Simulation summary

hexagonal BaBr2 (P-62m), -1.5% uniaxial strain along [1-100]
functional: r²SCAN
unit-cell parameter a: 8.461 Å
unit-cell parameter c: 4.904 Å
mass density: 4.816 g/cc
mean nearest-neighbor separation: 3.306 Å
shortest Br–neighbor distance in the first coordination shell: 3.203 Å
maximum first-shell bond length around bromine: 3.925 Å
experiment: unstrained BaBr2 (orthorhombic, Pnma): density 4.781 g/cm³ (298 K)

LuOPZn (R-3m), -0.8% uniaxial deformation along [1-100]
functional: GGA-PBEsol
minimum optical phonon frequency ω<sub>min</sub> at the Γ point (imaginary modes negative): 80.15 1/cm

ZnIn2TiO6 (R3), -4.5% uniaxial strain along [0001]
functional: SevenNet-l3i5 (machine-learned potential)
volume: 11.9 Å3/atom

IrNiSi<sub>4</sub> (R-3m)
functional: PBEsol+DMFT
highest long-lived on-site d-electron moment in the paramagnetic (PM) phase: 0.008 μ_B
largest instantaneous d-shell moment m<sub>inst</sub>: 0.980 μ_B
effective mass enhancement: 1.022

HgZnTe2 (I-42d)
functional: HSE
theoretical lowest direct band-gap energy E<sub>dir</sub>: 0.953 eV

Al<sub>4</sub>ScV<sub>2</sub> (I4/mmm)
functional: GGA-PBEsol
bulk modulus B<sub>0</sub>: 124 GPa

HgS<sub>4</sub>Zn<sub>3</sub> (Cm)
functional: GGA-PBEsol
minimum optical phonon frequency ω<sub>min</sub> at the Γ point (imaginary modes negative): 32.45 1/cm

beta-ZrSi (Cmcm)
functional: PET-OMat-S (machine-learned potential)
volume: 17.7 Å3/atom
experiment: volume 17.49 Å³/atom (diffraction)

S<sub>3</sub>SeTeZn<sub>5</sub> (R3m), (10-10) plane strained biaxially by +1.5%
functional: HSE
theoretical lowest direct band-gap energy E<sub>dir</sub>: 0.960 eV
E<sub>strain</sub>: 3.693 meV per atom
mean biaxial stress (tension positive): 1.745 GPa

I<sub>5</sub>In<sub>4</sub>K (I4/m)
functional: LDA
reciprocal of the direction-averaged inverse hole effective mass: 0.382 m0

AuClRb<sub>2</sub> (Cmcm)
functional: HSE
theoretical lowest direct band-gap energy E<sub>dir</sub>: 0.758 eV

AlPd<sub>2</sub>V (P4/mmm)
functional: GGA-PBEsol
⟨ρλ⟩ (orientational average): 7.998 10⁻¹⁶ Ω m²
basal-plane ρλ: 7.492 10⁻¹⁶ Ω m²
ρ × λ parallel to the c axis: 9.247 10⁻¹⁶ Ω m²
ν<sub>H</sub>: 0.317
polycrystalline longitudinal sound velocity: 5.883 km/s
S-wave velocity of the polycrystalline material: 3.042 km/s